DFT results

1. MoCrPt6 (space group P4/mmm), (100) biaxial strain, ε = +2%: BEEF-vdW net spin moment 0.5 μB/atom
2. EuCu2Al3 (space group P6/mmm): DFT (r2SCAN) net spin moment 1.1 μB/atom
3. FeNi3 (space group P4/mmm): PBEsol+SOC (remark: not the ground state) net spin moment 0.1 μB/atom; vs experimental value: FeNi3 (Cu3Au type, Pm-3m): saturation moment per atom 1.2 μB (ordered, approximate)
4. Cu2MnGa (space group Fm-3m): DFT (r2SCAN) net spin moment 1.0 μB/atom
5. RaCr2Bi2 (space group I4/mmm), (110) biaxial strain, ε = +2%: EV93 net spin moment 0.0 μB/atom
6. Fe2InSi (space group P4/mmm): r²SCAN-L net spin moment 0.5 μB/atom
7. MnAl (space group Pm-3m), (001) biaxial strain, ε = +0.8%: DFT-PBEsol net spin moment 0.9 μB/atom
8. V2Cu3Ni3 (space group Pmmm), uniaxial [010] strain of +2.4%: DFT-PBEsol net spin moment 0.6 μB/atom
9. LaCoNb2O7Br (space group P4/mmm), (001) biaxial strain, ε = +0.75%: DFT (r2SCAN) net spin moment 0.2 μB/atom
10. Fe4STe3 (space group P4mm), (001) biaxial strain, ε = +4.5%: MGGAC net spin moment 1.4 μB/atom
11. Ba3FeSn2O9 (space group P-3m1), uniaxial [11-20] strain of -0.8%: hybrid DFT (HSE06) net spin moment 0.3 μB/atom
12. MnGe (space group P6/mmm), ferromagnetic (0001) planes stacked antiferromagnetically: DFT-PBEsol net spin moment 0.0 μB/atom; vs experimental value: MnGe (cubic B20 (FeSi type), P213): saturation moment per atom 1 μB (ceramic, high-field magnetisation)
13. Mg2RuFeO6 (space group R3), ordered R3 structure with 77% unlike-atom pairs: DFT (r2SCAN) (remark: doubtful) net spin moment 0.5 μB/atom
14. LaFeSnN (space group P4/nmm), ferromagnetic (100) planes stacked antiferromagnetically: hybrid DFT (HSE06) net spin moment 0.0 μB/atom
15. Fe6CoMn2Ni3 (space group P4mm): DFT-PBEsol (remark: doubtful) net spin moment 1.0 μB/atom
16. NbMn2Te6 (space group C2/m): DFT-PBEsol net spin moment 0.5 μB/atom
17. TiRhCoGa (space group F-43m): EV93 (remark: not the ground state) net spin moment 0.3 μB/atom
18. Co3Ni5Si4 (space group P3m1): BEEF-vdW (remark: doubtful) net spin moment 0.0 μB/atom
19. YFe2Ge2 (space group I4/mmm): PBEsol+SOC net spin moment 0.2 μB/atom
20. Mn2Ni4PtPd (space group Pmmm), (001) biaxial strain, ε = +1.5%: DFT-PBEsol net spin moment 1.2 μB/atom
21. CrMn2Co (space group Fm-3m), (110) biaxial strain, ε = +0.8%: DFT (LDA) (remark: doubtful) net spin moment 1.2 μB/atom
22. ScNiCr2O6 (space group R3): DFT-PBEsol net spin moment 0.3 μB/atom
23. Mn7Pb (space group Fm-3m): MS2 net spin moment 3.4 μB/atom
24. Hf3TiFe2 (space group Amm2): DFT (r2SCAN) net spin moment 0.4 μB/atom
25. Co2Pt (space group Cmcm): DFT-PBEsol net spin moment 1.3 μB/atom
26. FeGaAl (space group P42/mmc): DFT-PBEsol (remark: not the ground state) net spin moment 0.3 μB/atom
27. Fe4CoTl5 (space group P4/mmm): DFT-PBEsol net spin moment 1.0 μB/atom
28. ScTiCoZn (space group P4mm): DFT (r2SCAN) net spin moment 0.1 μB/atom
29. Tl2LiMnH6 (space group P-3m1), at 4 GPa: HSE12s net spin moment 0.2 μB/atom
30. MnPdPtO6 (space group P-31c), ferromagnetic (0001) planes stacked antiferromagnetically: PBEsol+SOC net spin moment 0.0 μB/atom
31. CoNi5 (space group P2/m): DFT-PBEsol net spin moment 0.8 μB/atom
32. Ba2OsCoO6 (space group Fm-3m): DFT (LDA) (remark: not the ground state) net spin moment 0.4 μB/atom